{"compound": "orthorhombic Fe3Pd3Mn2", "space_group": "Pmmm", "method": "mBEEF", "remark": "not the ground state", "calculated E_gap [eV]": 0.00}
{"compound": "orthorhombic Ba3CaS4", "space_group": "Pmma", "method": "GW (G0W0 from r²SCAN)", "calculated E_gap [eV]": 3.67}
{"compound": "HfRhPb", "space_group": "Pnma", "system": "+1.5% uniaxial strain along [100], other dimensions held", "method": "HSE06 hybrid DFT", "calculated E_gap [eV]": 0.00}
{"compound": "Ca5Pt4", "space_group": "C2/m", "method": "r²SCAN-L", "calculated E_gap [eV]": 0.00}
{"compound": "cubic NbCoCu4", "space_group": "F-43m", "system": "fixed NbIrCu4 cell", "method": "MS1", "calculated E_gap [eV]": 0.00}
{"compound": "tetragonal Cu2CdGeSe4", "system": "+1% isotropic strain within the (001) plane", "method": "HSE06 hybrid DFT", "calculated E_gap [eV]": 0.78, "observed": "unstrained Cu2CdGeSe4 (tetragonal stannite, I-42m): band gap = 1.2 eV (single crystal, 300 K, optical absorption)"}
{"compound": "NbZrInC", "space_group": "P-3m1", "method": "PBEsol+DMFT", "calculated E_gap [eV]": 0.00}
{"compound": "monoclinic Pd2PtZn2O8", "space_group": "C2/m", "method": "HSE06 hybrid DFT", "calculated E_gap [eV]": 2.48}
{"compound": "trigonal VW2Se4Te2", "space_group": "P3m1", "system": "fixed TaW2Se4Te2 cell", "method": "DFT-LDA", "calculated E_gap [eV]": 0.00}
{"compound": "Cu2ZnZrSe3Te", "space_group": "Cm", "method": "HSE06 hybrid DFT", "calculated E_gap [eV]": 1.07}
{"compound": "rhombohedral Mg7CuO8", "space_group": "R-3m", "method": "r2SCAN meta-GGA", "calculated E_gap [eV]": 0.00}
{"compound": "Ti3InN", "space_group": "Pm-3m", "system": "-1% biaxial strain in the (001) plane", "method": "SOGGA", "calculated E_gap [eV]": 0.00}
{"compound": "trigonal Ni2Cu2In5Bi", "space_group": "P3m1", "method": "HSE12s+SOC", "calculated E_gap [eV]": 0.00}
{"compound": "monoclinic W3Se4STe", "space_group": "Cm", "system": "under 2 GPa pressure", "method": "optPBE-vdW", "calculated E_gap [eV]": 0.89}
{"compound": "rhombohedral NbPd2Au", "space_group": "R-3m", "method": "DFT-LDA", "calculated E_gap [eV]": 0.00}
{"compound": "monoclinic InGa3Se4Te2", "space_group": "Cm", "method": "optB88-vdW", "calculated E_gap [eV]": 0.48}
{"compound": "HfGeSi4N8", "space_group": "Pm", "method": "HSE06@PBE", "calculated E_gap [eV]": 4.29}
{"compound": "SrCu2O2", "space_group": "I41/amd", "method": "HSE06 hybrid DFT", "calculated E_gap [eV]": 3.26, "observed": "band gap = 3.3 eV (298 K)"}
{"compound": "trigonal La6O6SeS2", "space_group": "P-31m", "method": "r²SCAN50", "calculated E_gap [eV]": 6.37}
{"compound": "orthorhombic Sr3ZnO4", "space_group": "Amm2", "method": "DFT-LDA", "calculated E_gap [eV]": 1.70}
{"compound": "monoclinic SnPt3S3Se5", "space_group": "Pm", "system": "-1% isotropic strain within the (001) plane", "method": "MS0", "calculated E_gap [eV]": 0.69}
{"compound": "HfRe2S3Se2Te", "space_group": "Cm", "system": "-2.4% biaxial strain in the (001) plane", "method": "HSE06 hybrid DFT", "calculated E_gap [eV]": 0.98}
{"compound": "orthorhombic CuAu3Ag2In4Sn2", "space_group": "Pmm2", "method": "HISS", "calculated E_gap [eV]": 0.00}
{"compound": "orthorhombic Hf3B4", "space_group": "Immm", "method": "HSE06 hybrid DFT", "calculated E_gap [eV]": 0.00}